Task: estimate the PBE+U result for Mn6SbCoO12 (space group P1).
Answer: net magnetic moment μ 1.30 μB/atom

Q: What does HSE06 give for a 2D sheet of TiZrHfSe6 (under an in-plane biaxial strain of -0.75%) (remark: doubtful: the step to a band edge, which was taken from another method's bands, may not hold here)?
A: The ionization energy is 5.62 eV.

Q: What does PET-OMat-S (machine-learned potential) give for tetragonal Ni5PtMn4 (space group P4/mmm)?
A: The lowest zone-center optical phonon frequency (negative if imaginary) is 68.75 cm-1.

Q: What does PBEsol give for rhombohedral AlCoO3 (space group R-3) (pressure: 6 GPa)?
A: The average electron effective mass is 1.72 m₀.

Q: What does PBEsol give for alpha-Ti (-1% (0001) biaxial strain)?
A: The density of states within about 0.2 eV of the Fermi energy is 1.053 states/eV per atom, the average vF is 2.770 10⁵ m/s, the strain-induced change in total energy is 3.350 meV per atom and the average in-plane normal stress (+ tensile, − compressive) is -2.105 GPa.

Q: What does PBEsol give for rock-salt CoO (space group Fm-3m) (remark: not the ground state)?
A: The calculated energy band gap is 0.00 eV.

Q: What does r2SCAN give for ZnNi2O4 (space group Imma) (-2.25% uniaxial strain along [100])?
A: The net magnetic moment μ is 0.12 μB/atom.

Q: What does rigid-ion Morse (force field) give for ilmenite-type MnSnO3 (space group R-3)?
A: The atomic volume is 12.2 A^3/atom.
When it is measured, the volume is 12.02 Å³/atom (diffraction).

Q: What does r2SCAN give for PbSrSn2O6 (space group Fm-3m) (remark: doubtful)?
A: The hole conductivity effective mass (directional harmonic mean) is 1.202 m₀.

Task: estimate the LDA result for Mg2Zn3O5 (space group R3m).
Answer: calculated lowest direct bandgap 1.456 eV
Experimentally, Zn0.6Mg0.4O (alloy, wurtzite, P63mc) has an optical gap of 4.35 eV (film, 298 K, approximate, excitonic absorption edge, barrier layers, optical transmittance).

Task: estimate the r2SCAN result for WCr3O8 (space group Cmmm) (remark: doubtful: it includes the strain energy of another functional's geometry).
Answer: ΔHf -2.31 eV/atom

Task: estimate the PBEsol+D3 result for a 2D sheet of GeSnI4.
Answer: ionization energy 5.71 eV

Task: estimate the PBEsol result for rock-salt InN.
Answer: cell parameter a 4.650 Å, crystal density 8.510 g/cm3 and nearest-neighbor distance averaged over all atoms 2.325 Å
In the lab, InN (P63mc) shows a density of 6.9 g/cm³.

Q: What does revPBE give for wurtzite LiCl?
A: The atomic volume is 22.3 A^3/atom.
Measurements on LiCl (Fm-3m) find a volume of 17.00 Å³/atom (diffraction).

Q: What does MACE-MPA-0 (machine-learned potential) give for KNbO3 (space group Pm-3m)?
A: The ΔHf is -2.59 eV/atom.
In experiments on KNbO3 (orthorhombic perovskite, Amm2), the formation enthalpy is -1336 kJ/mol (powder, 298 K, oxide melt solution calorimetry with thermochemical cycle).

Q: What does RPBE give for TaNbAl6 (space group P4/mmm) (-0.5% biaxial strain in the (001) plane)?
A: The density of states within about 0.2 eV of the Fermi energy is 0.129 states/eV per atom.

Task: estimate the r2SCAN result for triclinic Ge2SiCN4O2 (space group P1).
Answer: average electron effective mass 0.55 m₀

Q: What does LDA give for rhombohedral PbGeBiAs (space group R3m)?
A: The density of states within about 0.2 eV of the Fermi energy is 0.322 states/eV per atom and the average vF is 10.60 10⁵ m/s.

Task: estimate the LDA result for tetragonal Nb5Ta5Si6 (space group I-4).
Answer: calculated energy band gap 0.00 eV

Task: estimate the r2SCAN result for jadeite (NaAlSi2O6) (space group C2/c) (+0.75% biaxial strain in the (001) plane).
Answer: atomic volume 10.2 A^3/atom
In experiments on unstrained NaAlSi2O6 (C2/c), the volume is 10.04 Å³/atom (232 K, diffraction).

Q: What does WC give for tetragonal MnTiSr2O6 (space group P4/mmm) (remark: not the ground state)?
A: The net magnetic moment μ is 0.30 μB/atom.

Q: What does PBE give for monoclinic CoIr (space group Pm) (-3% (010) biaxial strain)?
A: The largest Co–ligand distance in the first coordination shell is 2.718 Å and the (010) out-of-plane strain is 1.925 %.

Q: What does PBE+D3 give for LiHS (space group Ama2) (+4.5% shear strain between [001] and [010])?
A: The strain-induced change in total energy is 2.578 meV per atom and the shear stress τ is 1.195 GPa.

Q: What does LDA give for WS2 (space group P63/mmc) (-1% uniaxial strain along [11-20])?
A: The lowest zone-center optical phonon frequency (negative if imaginary) is 32.08 cm-1.

Q: What does PBEsol give for GaSb (space group R-3m) (at 2 GPa)?
A: The single-crystal elastic constant C44 is 11.28 GPa.

Q: What does PBE give for rhombohedral Bi7Pt4Sb (space group R3) (strained +5.4% in shear between [1-100] and [11-20])?
A: The density of states within about 0.4 eV of the Fermi energy is 0.392 states/eV per atom, the strain-induced change in total energy is 6.573 meV per atom and the shear stress τ is 1.424 GPa.

Task: estimate the LDA result for tetragonal SnSiGe2 (space group P-4m2) (uniaxially strained by -3% along [100]).
Answer: lowest zone-center optical phonon frequency (negative if imaginary) 61.23 cm-1

Task: estimate the PBE result for tetragonal Mg4LaSi3 (space group P4/mmm) (remark: doubtful: it includes the strain energy of another functional's geometry).
Answer: ΔHf -0.31 eV/atom

Task: estimate the HSEsol result for Sr2MgMoO6 (space group I4/m) (-2.4% uniaxial strain along [100]).
Answer: calculated lowest direct bandgap 3.598 eV
When unstrained Sr2MgMoO6 (I4/m) is measured, the band gap is 2.7 eV (powder, diffuse reflectance).

Task: estimate the PBEsol result for a 2D sheet of PbMgO2 (under an in-plane biaxial strain of +3%).
Answer: calculated energy band gap 2.56 eV

Task: estimate the optB88-vdW result for trigonal TiAsCl (space group P3m1) (+1% (0001) biaxial strain) (remark: without LO-TO splitting).
Answer: maximum zone-center phonon frequency (no LO-TO splitting) 311 cm-1

Q: What does PBE+D3(BJ) give for ZrSnO4 (space group P-3m1) (-1.5% biaxial strain in the (0001) plane)?
A: The (0001) out-of-plane strain is 0.994 %.